BaO3 (Aea2) by r2SCAN+D3(BJ) => average volume per atom 17 Å^3/atom
Ba2SrV2O8 (R-3m) by DFT-PBEsol (remark: doubtful: the cell and its end members may not have kept one structure) => E_mix (ref. Ba3V2O8 and Sr3V2O8, both R-3m) 15.18 meV atom⁻¹
Hf4In2CO (P-3m1) by DFT-HSE06 => DOS within ~0.2 eV of E_F 0.397 states/eV per atom
TaIrRhIn (I-4m2) by MACE-MPA-0 (machine-learned potential) => min. optical phonon freq. at Γ (imag. as negative) 86.15 cm^-1
PbMg3SSe3 (Pmm2) by PET-OMat-S (machine-learned potential) (remark: without LO-TO splitting) => highest-frequency Γ mode without LO–TO splitting 301 cm^-1
ZrSn2S3Se3 (P3m1), biaxially strained by -0.5% in the (0001) plane by HSE06+D3(BJ) => min. optical phonon freq. at Γ (imag. as negative) 24.47 cm^-1
InGa5P3Sb3 (P3m1), 3 GPa by DFT-r2SCAN => average volume per atom 24 Å^3/atom
YPdAl2 (Cmcm) by DFT-r2SCAN => electron-phonon resistivity at 300 K 28 micro-ohm cm
Sr2IrPtIn4 (Amm2), on the lattice of Sr2CoIrIn4 by HSEsol => DOS within ~0.2 eV of E_F 0.371 states/eV per atom
LaCuTe (P-6m2), on the lattice of LaPdTe by DFT-r2SCAN => average nearest-neighbor distance ⟨d_NN⟩ 2.888 Å, mean distance between the copper site and the 3 closest atoms 2.640 Å
CsO3Cl (P2_1/m) by DFT-PBEsol => min. optical phonon freq. at Γ (imag. as negative) 29.77 cm^-1
Pt3Sn (P6_3/mmc) by revTPSS => average volume per atom 16 Å^3/atom [experiment: Pt3Sn (Pm-3m): volume 16.00 Å³/atom (diffraction)]
Sc4Se5S (Fdd2) by DFT-r2SCAN => polycrystalline longitudinal elastic wave velocity v_l 4.889 km/s, transverse elastic wave velocity in the polycrystal 2.923 km/s, Debye temperature derived from elastic moduli 335.1 K
beryllium oxide (P4_2/mnm), uniaxially strained by -1% along [110] by DFT (LDA) (remark: without LO-TO splitting) => highest-frequency Γ mode without LO–TO splitting 991 cm^-1 [experiment: unstrained BeO (bromellite, P63mc): highest zone-centre phonon 1097 cm⁻¹ (Raman)]
Ti2N2O (I4/mmm) by DFT-HSE06 => calculated lowest direct bandgap 2.131 eV
Sc6Ga2O (Fm-3m) by DFT-r2SCAN => heat of formation -1.1 eV per atom
Ti2WNi (P4/mmm) by DFT-r2SCAN => a 3.115 Å, c lattice constant 6.059 Å, D_calc 9.556 g cm⁻³, average nearest-neighbor distance ⟨d_NN⟩ 2.665 Å
Hf2W3Mn (R-3m), lattice fixed to that of Hf2Cr3Mn by DFT-HSE06 (remark: without LO-TO splitting) => highest-frequency Γ mode without LO–TO splitting 411 cm^-1
MgSe2 (Pnnm), lattice fixed to that of MgTe2 by DFT-r2SCAN => calculated lowest direct bandgap 1.210 eV
ordered In0.25Ga0.75P0.75As0.25 (R3m) by r2SCAN+SOC => average volume per atom 22 Å^3/atom
calcite-type gallium borate (R-3c) by DFT-PBEsol => average volume per atom 9 Å^3/atom [experiment: volume 8.53 Å³/atom (100 K, diffraction)]
TiMn2Ga (Fm-3m), biaxially strained by +1.2% in the (001) plane by MACE-MPA-0 (machine-learned potential) => average volume per atom 14 Å^3/atom
AuAg3 (I4/mmm) by vdW-DF3-opt2 => DOS within ~0.2 eV of E_F 0.266 states/eV per atom, average v_F 12.78 10⁵ m/s
Pb3Zn2STe4 (Cm) by DFT-HSE06 => calculated band gap 1.4 eV